{"compound": "cadmium manganese telluride (CdMnTe₂)", "space_group": "#8", "method": "vdW-DF2", "net magnetic moment [μB/atom]": 0.00}
{"compound": "PdMn", "space_group": "Pm-3m", "system": "on the lattice of HgMn", "method": "SCAN", "net magnetic moment [μB/atom]": 0.00}
{"compound": "CsFe₂SiAs", "space_group": "#107", "system": "+1% biaxial strain in the (001) plane", "method": "PBEsol", "net magnetic moment [μB/atom]": 0.47}
{"compound": "PbCaFeBiO₆", "space_group": "#216", "method": "RPBE", "net magnetic moment [μB/atom]": 0.30}
{"compound": "chromium sulfide bromide (CrSBr)", "space_group": "#59", "system": "spins alternating (110) planes", "method": "rev-vdW-DF2", "net magnetic moment [μB/atom]": 0.00, "experiment": "CrSBr (orthorhombic layered van der Waals, Pmmn): saturation moment per atom 0.9167 μB (single crystal, in a saturating field, magnetization)"}
{"compound": "Co5Ru3", "space_group": "P-6m2", "method": "PW91", "net magnetic moment [μB/atom]": 1.03}
{"compound": "manganese gallium aluminum germanide (Mn₂GaAl₂Ge)", "space_group": "#99", "system": "+0.8% biaxial strain in the (001) plane", "method": "LDA", "net magnetic moment [μB/atom]": 0.67}
{"compound": "cobalt bismuth sulfide (Co₃Bi₂S₂)", "space_group": "#12", "method": "WC", "net magnetic moment [μB/atom]": 0.13}
{"compound": "intermetallic GdNbV₄", "space_group": "#164", "method": "PBE+U", "net magnetic moment [μB/atom]": 1.23}
{"compound": "vanadium tungsten oxide (V₃WO₈)", "space_group": "#1", "system": "on the lattice of Hf3WO8", "method": "HSE03", "net magnetic moment [μB/atom]": 0.42}
{"compound": "cubic SrVO₃", "system": "at 12 GPa", "method": "r2SCAN", "remark": "doubtful", "net magnetic moment [μB/atom]": 0.19}
{"compound": "V₃S₄Se₂", "space_group": "#164", "system": "on the lattice of Sn3S4Se2", "method": "HSE06", "net magnetic moment [μB/atom]": 0.38}
{"compound": "CoNi2WO6", "space_group": "R3", "system": "at 4 GPa", "method": "HSE03", "net magnetic moment [μB/atom]": 0.30}
{"compound": "MnVAsSb", "space_group": "#156", "method": "PBEsol", "net magnetic moment [μB/atom]": 0.89}
{"compound": "Y₄MnCuTi₂O₁₂", "space_group": "#2", "system": "-3% biaxial strain in the (001) plane", "method": "PBE", "net magnetic moment [μB/atom]": 0.20}
{"compound": "titanium vanadium oxide (TiV₃O₈)", "space_group": "#8", "system": "-3.6% biaxial strain in the (001) plane, other dimensions held", "method": "r2SCAN", "net magnetic moment [μB/atom]": 0.25}
{"compound": "Cr₂OTeI₂", "space_group": "#25", "method": "rev-vdW-DF2", "net magnetic moment [μB/atom]": 1.01}
{"compound": "LiLa2FeO6", "space_group": "R-3", "method": "HSE06", "net magnetic moment [μB/atom]": 0.30}
{"compound": "Co2Ir", "space_group": "I4/mmm", "method": "LDA", "remark": "not the ground state", "net magnetic moment [μB/atom]": 1.09}
{"compound": "barium iron zirconium oxide (BaFe₂ZrO₆)", "space_group": "#146", "method": "PBE", "net magnetic moment [μB/atom]": 0.00}
{"compound": "Ni2ZnSi", "space_group": "Fm-3m", "system": "on the lattice of Ni2ZnGe", "method": "PBEsol", "net magnetic moment [μB/atom]": 0.00}
{"compound": "FePb2TaO6", "space_group": "Fm-3m", "method": "r2SCAN", "remark": "not the ground state", "net magnetic moment [μB/atom]": 0.50}
{"compound": "InCr₃O₄Cl₄", "system": "ultrathin sheet", "method": "PBE", "net magnetic moment [μB/atom]": 0.75}
{"compound": "Co₃MnSiO₇", "space_group": "#173", "method": "PBE+U", "net magnetic moment [μB/atom]": 0.00}
{"compound": "lanthanum yttrium iron oxide (LaYFe₂O₆)", "space_group": "#26", "method": "r2SCAN", "net magnetic moment [μB/atom]": 0.00}
{"compound": "nickel titanium oxide (NiTi₂O₅)", "space_group": "#63", "method": "r2SCAN", "net magnetic moment [μB/atom]": 0.00}
{"compound": "copper zinc tin oxide (CuZnSn₂O₆)", "space_group": "#146", "system": "at 16 GPa", "method": "HSE06", "net magnetic moment [μB/atom]": 0.10}
{"compound": "bcc iron", "method": "PBEsol", "net magnetic moment [μB/atom]": 2.16, "experiment": "saturation moment per atom 2.2 μB (bcc)"}
{"compound": "MoVS₃Se", "space_group": "#156", "system": "+1.5% uniaxial strain along [1-100]", "method": "vdW-DF2", "net magnetic moment [μB/atom]": 0.14}
{"compound": "MnFeOS", "space_group": "#160", "method": "PBEsol", "net magnetic moment [μB/atom]": 1.77}
{"compound": "strontium cobalt vanadium oxide (Sr₅Co₂V₃O₁₄)", "space_group": "#164", "method": "PBE+U", "net magnetic moment [μB/atom]": 0.21}
{"compound": "Y2FeAlO6", "space_group": "Fm-3m", "system": "at 20 GPa", "method": "PBE+U", "net magnetic moment [μB/atom]": 0.50}